First-principles data

Task: estimate the PBEsol result for GdCo₂Ge₂ in I4/mmm (+3% shear strain between [001] and [100]) (remark: doubtful: the result may have an error that comes from the set-up or the analysis).
Answer: largest spin moment on one atom 7.027 μB

Q: What does r2SCAN+SOC give for Li₂BaCrO₄ in I-42m?
A: The largest spin moment on one atom is 1.810 μB and the largest orbital moment on one atom, in size is 0.028 μB.

Q: What does WC give for Sr₂LaRuO₆ in P-1?
A: The largest spin moment on one atom is 1.517 μB.

Experiment gives unstrained SrMnSb2 (orthorhombic Pnma) an ordered moment of 4 μB (single crystal, for Mn, 80 K, single-crystal neutron diffraction).
Task: estimate the HSE06 result for SrMnSb₂ in P4/nmm (+0.75% biaxial strain in the (001) plane).
Answer: largest spin moment on one atom 4.456 μB

Q: What does HSE06 give for GdYO₄ in Cm?
A: The largest spin moment on one atom is 6.842 μB.

Q: What does r²SCAN give for Rb₂FeSe₂O₆ in R-3m?
A: The largest spin moment on one atom is 3.599 μB.

Q: What does HSE06 give for Cr₂AsTe₆ in P-31m (on the lattice of Cr2SbTe6)?
A: The largest spin moment on one atom is 3.141 μB.

Q: What does LDA give for Ba₂MnPtN in P4/mmm (at 4 GPa) (remark: doubtful: differences from other cells or methods may come from unequal k-meshes, smearings or other settings)?
A: The largest spin moment on one atom is 3.304 μB.

Task: estimate the TM result for Tl₂MnF₆ in P-3m1.
Answer: largest spin moment on one atom 2.703 μB

Q: What does HSE06 give for CdMoF₆ in R-3 (remark: doubtful: it relaxed to a cell whose proportions differ from the given one's by over 8%)?
A: The largest spin moment on one atom is 1.289 μB.

Q: What does HSE06 give for HfMnTe₄ in P-3m1?
A: The largest spin moment on one atom is 3.967 μB.

Task: estimate the HSE06 result for CrSbF₆ in R-3 (remark: doubtful: it relaxed to a cell whose proportions differ from the given one's by over 8%).
Answer: largest spin moment on one atom 2.876 μB